Simulation summary

At the r2SCAN+U level, Ba<sub>2</sub>ZnCoO<sub>4</sub> (Pmma, no. 51) shows a volume of 15.5 Å³/atom. At the r²SCAN level, K<sub>2</sub>ReCl<sub>2</sub>F<sub>4</sub> (P2<sub>1</sub>/m, no. 11) shows a volume of 25.7 Å³/atom. According to r²SCAN, Ti<sub>3</sub>Fe<sub>4</sub>Ge (P4/mmm, no. 123) has a volume of 12.3 Å³/atom. According to r²SCAN, SrNiAlSi<sub>2</sub> (P4/nmm, no. 129) has a volume of 17.6 Å³/atom. At the r2SCAN+rVV10 level, SrSnNbN<sub>3</sub> (P2<sub>1</sub>/c, no. 14) shows a volume of 16.1 Å³/atom. At the r²SCAN level, AlCr<sub>2</sub>TiN<sub>4</sub> (P3m1, no. 156) shows a volume of 9.7 Å³/atom. At the r2SCAN+rVV10 level, MgGe2Se5 (C2) shows a volume of 24.7 Å³/atom. According to r2SCAN+rVV10, ZrWS<sub>5</sub> (Pmn2<sub>1</sub>, no. 31) has a volume of 20.1 Å³/atom. At the r2SCAN+rVV10 level, BiPaS4 (Pmc21) shows a volume of 21.8 Å³/atom. At the r2SCAN+rVV10 level, PtOF2 (P21/c) shows a volume of 11.5 Å³/atom. At the r²SCAN level, Ga<sub>5</sub>RuO<sub>4</sub> (C2/m, no. 12) shows a volume of 12.0 Å³/atom. According to r2SCAN+U, MoFeO₃ (C2/m, monoclinic) has a volume of 12.2 Å³/atom. According to r²SCAN, Ca2RuO5 (P21/c) has a volume of 12.5 Å³/atom. According to r²SCAN, Sc<sub>2</sub>NiCu (Pm-3m, no. 221) has a volume of 16.2 Å³/atom. According to r²SCAN, LiFe2Pd3Al6 (P-3m1) has a volume of 13.5 Å³/atom. According to r²SCAN, SrCa4Si2 (I4/mmm) has a volume of 34.4 Å³/atom. At the r²SCAN level, TiW<sub>2</sub>Mn<sub>2</sub> (R-3m, no. 166) shows a volume of 14.5 Å³/atom. At the r²SCAN level, tetragonal BaTiO3 (P4mm) shows a volume of 13.0 Å³/atom. As measured, it has a volume of 12.81 Å³/atom (298 K, diffraction). According to r2SCAN+U+rVV10, CrNbO<sub>5</sub> (C2, no. 5) has a volume of 12.3 Å³/atom. According to r²SCAN, Sr<sub>3</sub>GeO<sub>5</sub> (P4/ncc, no. 130) (ISPIN = 1) has a volume of 15.4 Å³/atom. According to r2SCAN+rVV10, PtBeSe₃ (C2/m, monoclinic) has a volume of 21.0 Å³/atom. According to r²SCAN, Li3Ca2SbO6 (C2/m) has a volume of 11.6 Å³/atom. According to r2SCAN+rVV10, Sn3O2 (C2) has a volume of 21.5 Å³/atom. At the r2SCAN+rVV10 level, CeNb<sub>2</sub>Sb<sub>4</sub> (C2/m, no. 12) shows a volume of 24.5 Å³/atom.